DFT results

SCAN gives CrVW₂N₄ [Pmm2] an electronic density of states near the Fermi level (within about 0.4 eV) of 0.515 states/eV per atom. DFT-PBEsol gives In₂S [Pn-3m] an electronic density of states near the Fermi level (within about 0.2 eV) of 0.981 states/eV per atom. AM05 predicts that Ru₃Co [R-3m] (using the CoCu₃ cell parameters) has an electronic density of states near the Fermi level (within about 0.2 eV) of 1.119 states/eV per atom and a Fermi velocity averaged over the Fermi surface of 4.920 10⁵ m/s. GLLB-SC predicts that AlPO₄ [I-4] has a direction-averaged hole mass mh (harmonic mean) of 3.626 m_e. DFT-PBE gives CuNi [Cmmm] a Fermi velocity averaged over the Fermi surface of 3.219 10⁵ m/s. DFT-r2SCAN predicts that a two-dimensional (2D) nanosheet of SnHfTe₄ has a lowest optical phonon frequency at Γ (imaginary shown as negative) of 23.96 1/cm. GFN1-xTB (tight binding) predicts that Nb [Fm-3m] (remark: doubtful: the cell is unstable against strain in DFT) has a C11 of 24.50 GPa, a C12 of 119.8 GPa and a C44 of -40.76 GPa. DFT-PBE gives ordered Ta₀.₅Nb₀.₅P [P3m1] a cell volume per atom of 19.6 Å3/atom. GW (G₀W₀@PBE) gives ZnO ([11-20], [0001] shear strain component = +1.5%) a theoretical minimum direct energy gap of 2.073 eV. Experimentally, unstrained ZnO (wurtzite, P63mc) has a band gap of 3.4 eV (300 K). DFT-HSE06 gives YScO₃ [R32] a theoretical minimum direct energy gap of 6.204 eV. DFT-r2SCAN gives GdNiSb [F-43m] a highest spin magnetic moment among all atomic sites of 7.032 Bohr magnetons. MACE-MPA-0 (machine-learned potential) predicts that Fe2Ga [Cmmm] has a cell volume per atom of 12.9 Å3/atom. PBE+D3(BJ) gives SnTiS₃Se [P3m1] a density of 4.466 g/cm³, an average nearest-neighbor distance ⟨dNN⟩ of 2.526 angstrom, an a-axis length of 3.572 angstrom, a c-axis lattice parameter of 11.50 angstrom and a mean bond length between the Ti site and its 6 nearest neighbours of 2.460 angstrom. PET-MAD-S 1.6 (machine-learned potential) gives AlGa₃P₂As₂ [P3m1] a cell volume per atom of 21.6 Å3/atom. DFT-PBEsol predicts that Zn₆S₅Se [P-4m2] (+4.5% uniaxial deformation along [110]) has a mean transverse normal strain of -1.621 %. PET-OMat-S (machine-learned potential) gives CoPd₃ [C2/c] a ΔHf of 0.03 eV atom⁻¹. DFT (LDA) gives IrPS [Pmn21] an a-axis length of 3.602 angstrom, a b of 4.524 angstrom, a c-axis lattice parameter of 5.626 angstrom, a density of 9.246 g/cm³ and an average nearest-neighbor distance ⟨dNN⟩ of 2.234 angstrom. Experiment gives IrPS (pyrite type) a density of 9.4 g/cm³ (298 K, X-ray density). DFT-PBEsol gives a sheet of In3Al2GaSe6 an average nearest-neighbor distance ⟨dNN⟩ of 2.543 angstrom, a thickness t measured between outermost atomic centres of 5.122 angstrom, an a-axis length of 6.679 angstrom and a mean bond length between the Se site and its 3 nearest neighbours of 2.552 angstrom. PBE+D3 predicts that AuMg₂Ge [F-43m] (using the Mg₂CuGe cell parameters) has an electronic density of states near the Fermi level (within about 0.2 eV) of 0.494 states/eV per atom and a Fermi velocity averaged over the Fermi surface of 8.045 10⁵ m/s. DFT-r2SCAN gives InAgRb₂F₆ [Fm-3m] an a-axis length of 8.919 angstrom, a density of 4.752 g/cm³ and an average nearest-neighbor distance ⟨dNN⟩ of 2.324 angstrom. Experiment gives it a = 8.897 Å (cubic elpasolite). PET-OMAD-S (machine-learned potential) predicts that Al₃MoTi₄ [Cm] ((100) biaxial strain, ε∥ = -3%, ε⊥ = 0) has a strain energy of 27.02 meV/atom and an average in-plane normal stress (+ tensile, − compressive) of -9.746 GPa. B3PW91 gives ordered Si₀.₁₂₅Ge₀.₈₇₅ [P-43m] a theoretical band gap Eg of 1.03 eV. GW (G₀W₀@PBE) predicts that zinc-blende AlAs [F-43m] has a theoretical band gap Eg of 2.09 eV. When AlAs (F-43m) is measured, the band gap is 2.16 eV. revPBE+D3(BJ) gives BaSbBr [Fmmm] a ΔHf of -1.35 eV atom⁻¹.